Simulation summary

Compound, Space group, Case, lab value, Theory, Volume [Å³/atom]
orthorhombic Na2ZnSiS2Se2, No. 42, -, -, HSE06, 24
tetragonal ScYInGa, No. 99, -, -, rSCAN, 22
monoclinic BiSbSeTe2, No. 10, -, -, vdW-DF3-opt1, 31
rhombohedral AgInSe2, No. 166, +1.5% uniaxial strain along [1-100], unstrained AgInSe2 (I-42d): volume 27.00 Å³/atom (diffraction), PBEsol, 22
tetragonal CaWO4, No. 88, -, "volume 13.02 Å³/atom (298 K, diffraction)", r²SCAN, 13
Nb2MnRu, Fm-3m, -, -, r²SCAN, 15
tetragonal Hf2TaRu, No. 123, -, -, rSCAN, 18
monoclinic Cs2Ac2SeS3, No. 6, -, -, r²SCAN, 36
insoluble anhydrite (CaSO4), -, -1.6% uniaxial strain along [100], unstrained CaSO4 (Cmcm): volume 12.73 Å³/atom (diffraction), LDA, 12
monoclinic ZnCdAl2As2O2, No. 4, -, -, HSE06, 18
Sn2Pb3Si3, Cmm2, +0.5% biaxial strain in the (001) plane, -, vdW-DF-cx, 32
monoclinic KRbLaYTe4, No. 10, -0.8% biaxial strain in the (001) plane, -, PET-OMat-S (machine-learned potential), 39
orthorhombic Ba3CaO4, No. 65, -, -, SOGGA, 19
tetragonal TiRuNi2, No. 123, -, -, OFR2, 12
IrBiS, P213, -, -, PET-OMAD-S (machine-learned potential), 19
τ-MnAl, P4/mmm, -1.6% biaxial strain in the (110) plane, -, SCAN, 13